First-principles data

Calculations on a (11-20)-oriented surface of Y3ScC2Se2 in P3m1 (9.1-Å-thick slab) with HSE yield a surface energy per unit area of 1.38 J/m^2.

Calculations on a nitrogen dopant on an oxygen site (3-fold site) in Sr2ScZrO6 in C2/m (1 of 18 replaced) with GGA-PBEsol yield a D(E) averaged from about 0.4 eV below to about 0.4 eV above EF of 0.670 states/eV per atom.

Calculations on Yb2MnS4 in I41/amd with r²SCAN (remark: 4f moments left out) yield a D(E) averaged from about 0.4 eV below to about 0.4 eV above EF of 0.001 states/eV per atom and a max. atomic spin moment ms of 4.368 Bohr magnetons.

With HSE, we obtain for a rhenium dopant on a tantalum site in gamma-Ba4Ta2O9 in P63/m (1 of 4 replaced) (remark: doubtful: it includes the strain energy of another functional's geometry) an energy of substitution of 6.22 eV.

With GGA-PBEsol, we obtain for a (010)-oriented surface of Cd4HgSeTe4 in Cm (4.5-Å-thick slab) an IP of 5.35 eV.

Calculations on LaRu2In2B in P4/mmm with r2SCAN+D3(BJ)+SOC yield a D(E) averaged from about 0.4 eV below to about 0.4 eV above EF of 0.409 states/eV per atom.

With SevenNet-l3i5 (machine-learned potential), we obtain for a free-standing 2D crystal of ZrMoTe4 in Cm (1-layer-thick film) (remark: doubtful: it includes the strain energy of another functional's geometry) a formation energy of -0.52 eV per atom.

With DFT-LDA, we obtain for ZrCo2Al in Fm-3m a D(E) averaged from about 0.4 eV below to about 0.4 eV above EF of 0.719 states/eV per atom, a spin polarisation of the electronic states near the Fermi level of 13.42 % and a max. atomic spin moment ms of 0.369 Bohr magnetons.

With WC, we obtain for a neutral nickel self-interstitial in NiSn2 in Fm-3m (simulation box of 24 atoms) a D(E) averaged from about 0.4 eV below to about 0.4 eV above EF of 0.449 states/eV per atom.

Calculations on a neutral missing copper atom in YCuSi in P4/nmm (vs. pure elements, 24 atoms/cell) with r²SCAN yield a formation energy of 0.97 eV.

With vdW-DF-cx, we obtain for a (11-20) surface slab of Ti2SnN (film thickness ~8 Å, plane indexed on the ordered lattice) an electron work function of 3.33 eV.

With GGA-PBEsol, we obtain for an indium dopant on a germanium site (site 2 of 2) in SnGe2SiSe8 in P2 (1 of 8 replaced) (remark: doubtful: the moment doesn't fit the electron count, so bands are partly filled on this k-mesh) a calculated max. energy gap near EF of 1.248 eV and a calculated HOMO-LUMO gap of 0.000 eV.

Calculations on a (001)-oriented surface of NaVF4 in P21/c (7.3-Å-thick slab) with r²SCAN yield a surface energy per unit area of 0.60 J/m^2.

In the lab, PbTiO3 (P4mm) shows an ionisation energy of 6.9 eV (valence band maximum relative to vacuum). With r2SCAN+rVV10, we obtain for a (010)-oriented surface of PbTiO3 in C2/m (5.7-Å-thick slab) an IP of 5.37 eV.

With MACE-MPA-0 (machine-learned potential), we obtain for Au2Ag7 in P-31m a Voigt–Reuss–Hill shear modulus of 26.26 GPa, a polycrystalline Young's modulus (Hill) of 71.82 GPa, a stiffness matrix element C11 of 135.2 GPa, a stiffness matrix element C12 of 73.32 GPa, a stiffness matrix element C13 of 63.52 GPa and a stiffness matrix element C33 of 143.6 GPa.

With HISS, we obtain for a (100)-oriented surface of WCrB in Immm (6.1-Å-thick slab) (remark: doubtful: it includes the strain energy of another functional's geometry) a surface energy per unit area of 4.52 J/m^2.

Measurements on CaCuSb (P63/mmc) find a = 4.452, c = 8.133 Å (powder XRD). With r²SCAN, we obtain for CaCuSb in P63/mmc an a-axis lattice constant of 4.437 Å, a cell length c of 8.251 Å, a theoretical density of 5.320 g/cm^3, an average nearest-neighbor distance of 2.804 Å and a shortest interatomic distance d_min of 2.562 Å.

Calculations on Mn in Fm-3m with r²SCAN yield a D(E) averaged from about 0.4 eV below to about 0.4 eV above EF of 1.326 states/eV per atom.

With DFT-LDA, we obtain for a zinc dopant on an aluminum site (site 2 of 2) in Ag3CuAl2 in P3m1 (1 of 8 replaced) (remark: doubtful: it includes the strain energy of another functional's geometry) an energy of substitution of -0.07 eV.

With GGA-PBEsol, we obtain for a (001)-oriented surface of Fe2Al3 in I4/mmm (21.4-Å-thick slab) a D(E) averaged from about 0.2 eV below to about 0.2 eV above EF of 0.855 states/eV per atom, a spin polarisation of the electronic states near the Fermi level of -5.31 % and a max. atomic spin moment ms of 0.089 Bohr magnetons.

Calculations on Sc3GaO in P63/mmc with r²SCAN yield a D(E) averaged from about 0.4 eV below to about 0.4 eV above EF of 0.771 states/eV per atom.

With r²SCAN, we obtain for a lanthanum dopant on a barium site (next to 4 Ag and 3 Cu) in Ba2AgCu in Pmc21 (1 of 16 replaced) a D(E) averaged from about 0.4 eV below to about 0.4 eV above EF of 0.715 states/eV per atom.

Calculations on a (110)-oriented surface of MgVO3 in Cmcm (4.7-Å-thick slab) with r²SCAN yield an electron affinity (EA) of 3.15 eV.

Calculations on ordered Zr1.5Ti0.5B in Cm with r²SCAN yield an isotropic aggregate VS of 3.640 km s⁻¹ and a ΘD (elastic) of 477.8 K.

With r2SCAN+SOC, we obtain for YbBi2O4I in P4/mmm a D(E) averaged from about 0.4 eV below to about 0.4 eV above EF of 1.312 states/eV per atom.

Calculations on Cu2SiSe3 in Imm2 with HISS (remark: doubtful) yield a calculated minimum direct band gap of 0.897 eV.

Calculations on La2FeCoCGe2 in Cm with HSE (remark: doubtful: it includes the strain energy of another functional's geometry) yield a formation energy of -0.31 eV per atom.

Calculations on a neutral Pd vacancy in Mg10LaPd2 in P-1 (26-atom cell) with mBEEF yield a D(E) averaged from about 0.4 eV below to about 0.4 eV above EF of 0.531 states/eV per atom.

With GGA-PBEsol, we obtain for a (100)-oriented surface of PtCu3Zn in C2/m (8.2-Å-thick slab) a D(E) averaged from about 0.2 eV below to about 0.2 eV above EF of 0.355 states/eV per atom.

With r2SCAN+rVV10, we obtain for the (110) surface of V5W4Cr in P4/mmm (8.5 Å film) an electron work function of 4.96 eV.

With HISS, we obtain for a free-standing 2D crystal of MgSn4ZnO6 in Cm (2 layers thick) (remark: doubtful) an electron affinity (EA) of 3.12 eV.

Calculations on a (100)-oriented surface of NbNi2Al5 in I4/mmm (7.9-Å-thick slab) with r2SCAN+rVV10 yield a calculated band-gap energy of 0.00 eV.